Task: estimate the optPBE-vdW result for BeZnSn2N4 (#82).
Answer: directional harmonic mean hole mass ⟨1/m_h*⟩⁻¹ 0.208 m_e

Q: What does r2SCAN give for BaSrH2N2 (#38)?
A: The static dielectric constant ε_0 is 17.0.

Task: estimate the PBEsol+D3(BJ) result for In2Al3PAs4 (#119).
Answer: mean atomic volume 23.6 Å^3/atom

Q: What does PBE0 give for trigonal silver fulminate (AgNCO) (R-3) (at 8 GPa)?
A: The calculated minimum direct band gap is 5.124 eV.

Task: estimate the PET-OMAD-S (machine-learned potential) result for CaBeSe2 (#122).
Answer: mean atomic volume 21.3 Å^3/atom

Q: What does evGW0@r2SCAN give for thallium bismuth sulfide (#160)?
A: The calculated minimum direct band gap is 1.173 eV.
When TlBiS2 (R-3m) is measured, the band gap is 0.4 eV.

Q: What does HSE06 give for SrCuGa2Sn (#44) (remark: doubtful: it includes the strain energy of another functional's geometry)?
A: The formation enthalpy is -0.39 eV per atom.

Task: estimate the PBEsol result for LaScGa2 (#123) (uniaxial [001] strain of -0.5%).
Answer: calculated band gap 0.00 eV

Task: estimate the r2SCAN result for Hf2ZnN (#63).
Answer: formation enthalpy -1.09 eV per atom

Task: estimate the LDA result for CsK2Nb3O9 (#156) (remark: doubtful: it includes the strain energy of another functional's geometry).
Answer: formation enthalpy -2.81 eV per atom

Q: What does PBEsol give for W4Ni3 (#191)?
A: The lowest optical-branch frequency at the BZ center (negative for an imaginary mode) is 49.08 cm^-1.

Task: estimate the r2SCAN-L result for AlB2-type calcium disilicide (#191).
Answer: mean atomic volume 20.1 Å^3/atom
Experimentally, CaSi2 (P-3m1) has a volume of 22.25 Å³/atom (diffraction).

Task: estimate the r2SCAN result for Y2AsO2 (#139).
Answer: lowest optical-branch frequency at the BZ center (negative for an imaginary mode) 66.39 cm^-1

Q: What does r2SCAN give for Cd3MgS3Se (#156)?
A: The formation enthalpy is -1.01 eV per atom.

Q: What does r2SCAN give for Hg3SSe2 (#156) (constrained to the Cd3SSe2 lattice) (remark: without LO-TO splitting)?
A: The top zone-centre optical mode is 273 cm^-1.

Q: What does PBEsol give for VRhSb (F-43m)?
A: The lowest optical-branch frequency at the BZ center (negative for an imaginary mode) is 201.8 cm^-1.

Q: What does HSE06 give for InGaY4As6 (#8) (remark: doubtful: it includes the strain energy of another functional's geometry)?
A: The formation enthalpy is -1.00 eV per atom.

Task: estimate the HSEsol result for Ag3O (P-31m).
Answer: density of states N(E) averaged over approximately E_F ± 0.2 eV 0.039 states/eV per atom

Task: estimate the r2SCAN result for TiCu2Al3 (#123).
Answer: mean atomic volume 13.9 Å^3/atom

Task: estimate the r2SCAN result for LaPdMnGe2 (I-4m2) (-1% biaxial strain in the (110) plane).
Answer: magnetic moment 0.83 Bohr magnetons per atom

Q: What does MACE-MPA-0 (machine-learned potential) give for MgLaPt2Al2 (#164)?
A: The lowest optical-branch frequency at the BZ center (negative for an imaginary mode) is 58.81 cm^-1.

Q: What does LDA give for Mo3Co3Al2 (#155) (at 12 GPa)?
A: The density of states N(E) averaged over approximately E_F ± 0.2 eV is 0.840 states/eV per atom.

Q: What does r2SCAN give for PdGaO2 (#166)?
A: The density of states N(E) averaged over approximately E_F ± 0.2 eV is 0.113 states/eV per atom, the direction-averaged ω_p is 3.898 eV, the ħω_p,ab is 4.714 eV, the c-axis Drude plasma frequency is 1.067 eV, the (ρλ)_avg over directions is 24.55 10⁻¹⁶ Ω m² and the basal-plane resistivity scaling figure of merit (ρ_0λ) is 16.79 10⁻¹⁶ Ω m².

Task: estimate the r2SCAN result for MgHgSn2As3P (#1).
Answer: longest Mg–neighbour distance in the first coordination sphere 2.621 Å